Computed values

formula  symmetry  system  experimental value  theory  computed electronic band gap [eV]
CeZrSi2  P2_1/m  -  -  r2SCAN  0.00
Sc5Ga7O18  P31m  -  -  HSE06  4.81
LiGaSnO4  P4_122  -  -  HSE06  4.76
BaAgSb  P6_3/mmc  -  -  HSE06  0.50
CdZn4Cl10  R-3m  -  -  r²SCAN+rVV10  4.54
Ca2BeAs2  Ibam  -  -  HSE06  1.27
Rb2Zn3O4  Ibam  -  -  HSE06  3.51
Cs2Sn2Se3  I2_13  -  -  HSE06  1.41
K4TeI2  P-3m1  -  -  HSE06  3.32
NpWO6  P-1  -  -  r2SCAN  1.49
ZrMo3  Pm-3n  -  -  r2SCAN  0.00
CoIrCl6  C2/c  -  -  HSE06  2.41
La3SbSe3  Cc  start: r²SCAN  -  GW (G0W0@r²SCAN)  1.50
chalcopyrite beryllium silicon nitride  -  -  -  DD-r²SCANH  5.89
BaRuO5  R32  -  -  HSE06  2.17
InGa3N4  P6_3mc  -  In0.25Ga0.75N (alloy, wurtzite, P63mc): band gap 2.71 eV (film, spectroscopic ellipsometry)  HSE06  2.33
CaRuSiH  P4/nmm  -  -  r²SCAN+rVV10  0.00
CuAlGeSe4  I-4  -  CuAlGeSe4 (tetragonal): band gap 2.25 eV  HSE06  1.45
Nb8AsSe  P2_1/m  -  -  r2SCAN  0.00
NiGeSb  Pca2_1  -  -  r2SCAN  0.00
Re2Si  I4/mmm  -  -  r2SCAN  0.00
WMoO6  R3  -  -  r²SCAN+U  2.70
SrBe2H6  I4/mmm  -  -  HSE06  3.67
Pb2OF2  P4_2/nmc  -  -  HSE06  3.84
CaZnP2O7  P2_1  -  -  r²SCAN+rVV10  5.34
LaBN2  R-3c  -  -  HSE06  3.09
Ir3ZnB2  I-4m2  -  -  r2SCAN  0.00
TlBiO2(NO3)2  P222_1  -  -  HSE06  2.60
PbCl2-type lanthanum hydride oxide  -  -  -  HSE06  4.69
lanthanum sulfofluoride (LaSF)  P4/nmm  -  band gap 2.71 eV (powder, diffuse reflectance)  DD-r²SCANH with spin-orbit coupling  2.95
Tl3AsS4  Pnma  -  band gap 1.8 eV  HSE06  2.18
Y3ThP4  C2/m  -  -  r2SCAN  0.00